GGA-PBEsol run on monoclinic Ta5Pt3Si8 (space group Pm) finished: volume = 14.9 Å³ per atom
GGA-PBEsol run on rhombohedral Ge3Si3N8 (space group R3), -2.4% biaxial (10-10) strain at constant perpendicular cell length finished: conduction-band effective mass = 0.50 m0
GGA-PBEsol run on tetragonal PtCo2Al6 (space group P4/mmm), under 4 GPa pressure finished: computed E_gap = 0.00 eV
rev-vdW-DF2 run on Sb2S2Te (space group I41md) finished: E_f = -0.11 eV per atom
GGA-PBE run on tetragonal Sr3Hf2SnO9 (space group P4/mmm), under 7.5 GPa pressure finished: computed E_gap = 3.26 eV
MACE-MPA-0 (machine-learned potential) run on FeCo2MnNi4 (space group P-4m2) finished: B0 = 185 GPa
GGA-PBEsol run on orthorhombic NiFe (space group Pmm2) finished: E_f = -0.01 eV per atom
PBE0 run on rhombohedral Li2BiVO6 (space group R3) finished: computed lowest direct band-gap energy E_dir = 3.321 eV
GGA-PBEsol run on Li3WF6 (space group Fm-3m) finished: volume = 12.2 Å³ per atom
EAM (force field) run on tetragonal ZrAuPb2 (space group P4/nmm) (remark: doubtful: it relaxed to a cell whose proportions differ from the given one's by over 8%) finished: volume = 26.6 Å³ per atom
HSEsol run on Pb3GeSSe2Te, 2D sheet, uniaxial strain of -0.75% parallel to the shortest primitive vector (remark: doubtful) finished: ionization potential (IP) = 4.98 eV
MS2 run on orthorhombic TaNbC2 (space group Imm2) finished: density of states within about 0.2 eV of the Fermi energy = 0.832 states/eV per atom, mean Fermi velocity ⟨vF⟩ = 3.169 10⁵ m/s
GGA-PBEsol run on orthorhombic Ti3Sn, +2% uniaxial deformation along [010] finished: volume = 17.4 Å³ per atom
GGA-PBE run on tetragonal BaTi2Sb2S (space group P4/mmm), +1.6% uniaxial deformation along [001] finished: magnetization M = 0.27 Bohr magnetons per atom
PBE+D3(BJ) run on trigonal ZrSSe (space group P3m1) finished: E_f = -1.50 eV per atom
r²SCAN+D3(BJ) run on trigonal W2SSeTe2 (space group P3m1), -1.5% (0001) biaxial strain finished: lowest ω_opt(Γ) (< 0 if imaginary) = 23.12 cm^-1
GGA-PBE run on tetragonal Ba2RuNbO6 (space group P4/mmm), +1% (001) biaxial strain finished: density of states within about 0.2 eV of the Fermi energy = 0.263 states/eV per atom, spin polarization ratio near the Fermi energy = -44.39 %, largest local spin magnetic moment μ_spin = 0.993 μ_B, total energy per atom referenced to zero strain = 2.633 meV per atom, mean biaxial stress (tension positive) = 3.291 GPa
GGA-PBE run on cubic Pt3Sb2Se2 (space group I2_13), with the lattice vectors of Pt3Bi2Se2 finished: computed E_gap = 0.00 eV
PW91 run on rock-salt indium mononitride (space group Fm-3m) finished: volume = 13.1 Å³ per atom; vs experimental value: InN (P63mc): volume 15.39 Å³/atom (diffraction)
PBE+SOC run on tetragonal InAlSb2 (space group P-4m2) finished: volume = 33.2 Å³ per atom
PET-MAD-S 1.6 (machine-learned potential) run on monoclinic In5ScN6 (space group Cm) finished: E_f = -0.41 eV per atom
MACE-MPA-0 (machine-learned potential) run on rhombohedral Y3AlN4 (space group R-3m), with the lattice vectors of Sc3AlN4 (remark: without LO-TO splitting) finished: ω_max(Γ) = 726 cm^-1
DFT-LDA run on h-magnesium monoxide (space group P6_3/mmc), +1.5% uniaxial deformation along [0001] finished: volume = 10.8 Å³ per atom; vs experimental value: unstrained MgO (Fm-3m): volume 9.31 Å³/atom (296 K, diffraction)
DFT-LDA run on Sn3S2Se4, sheet (remark: doubtful) finished: ionization potential (IP) = 6.15 eV